DFT results

According to LDA, scheelite-type INaO4(001) (11.4 Å film) has an IP of 8.48 eV. According to r2SCAN, Ge2Bi2S5 (space group Cm) has an average electron effective mass of 0.33 m₀. According to PBEsol, a 2D form of GaS3Sb3SeTe2 (remark: doubtful) has an electron affinity (EA) of 4.58 eV. In experiments on bulk ZnSe (wurtzite, P63mc), the band gap is 2.8 eV (300 K, direct). According to WC, the (10-10) surface of wurtzite ZnSe (space group P63mc) (10.3 Å film) has a calculated VBM–CBM gap of 1.72 eV. According to PBE, a neutral P vacancy (site 5 of 6) in Ga5AlP6 (space group P3m1) (48-atom cell) (remark: doubtful: the moment doesn't fit the electron count, so bands are partly filled on this k-mesh) has a net μ_spin per cell of 0.556 Bohr magnetons and a maximum atom-resolved spin moment of 0.039 Bohr magnetons. In experiments on the (001) surface of MgO (Fm-3m), the surface energy is 1.15 J/m² (rock-salt, (001) face). At the r2SCAN level, B1 MgO(001) (8.3 Å film) shows a surface energy of 1.10 J m⁻². At the GLLB-SC level, ordered Ba1.25Sr0.75ZnS3 (space group Pm) shows an average electron effective mass of 0.46 m₀. According to PBEsol, MoNbW2(010) (space group Imm2) (4.5 Å film) has an electronic density of states near the Fermi level (within about 0.2 eV) of 1.242 states/eV per atom. At the revTPSS level, a neutral Al_{W} center in Al5W (space group P6_322) (36-atom cell, Al-rich) (remark: doubtful: it includes the strain energy of another functional's geometry) shows a ΔE_f of 1.09 eV. According to r2SCAN, a (001) slab of AgTi2 (about 12 Å thick, with Zr for the outermost Ti) has an electronic density of states near the Fermi level (within about 0.2 eV) of 0.964 states/eV per atom. Experiment gives the (110) surface of CdTe (F-43m) an ionisation energy of 5.78 eV ((110) face, photothreshold). At the PBEsol+D3(BJ) level, the (110) surface of zinc-blende CdTe (space group F-43m) (7.0 Å film) shows an IP of 5.33 eV. Experiment gives Au (fcc, Fm-3m) a mean surface energy of 1.4 J/m². According to LDA, face-centered cubic Au(111) (7.2 Å film) (remark: doubtful: it includes the strain energy of another functional's geometry) has a surface energy of 1.21 J m⁻². At the PBEsol level, a Zr_{Ti} center (next to 2 Au, 4 Cu and 8 Ti) in AuCuTi2 (space group P4mm) (12.5% Zr) shows an electronic density of states near the Fermi level (within about 0.4 eV) of 0.593 states/eV per atom. Measurements on HfO2 (P21/c) find a volume of 11.53 Å³/atom (diffraction). According to PBEsol, monoclinic HfO2 (space group P2_1/c) has an average volume per atom of 11.5 Å³ per atom. At the MACE-MPA-0 (machine-learned potential) level, AsIn3PSb (space group Imm2) shows an average volume per atom of 30.6 Å³ per atom. At the SevenNet-l3i5 (machine-learned potential) level, SiTi(100) (space group Cmmm) (10.9 Å film) shows a surface energy of 1.40 J m⁻².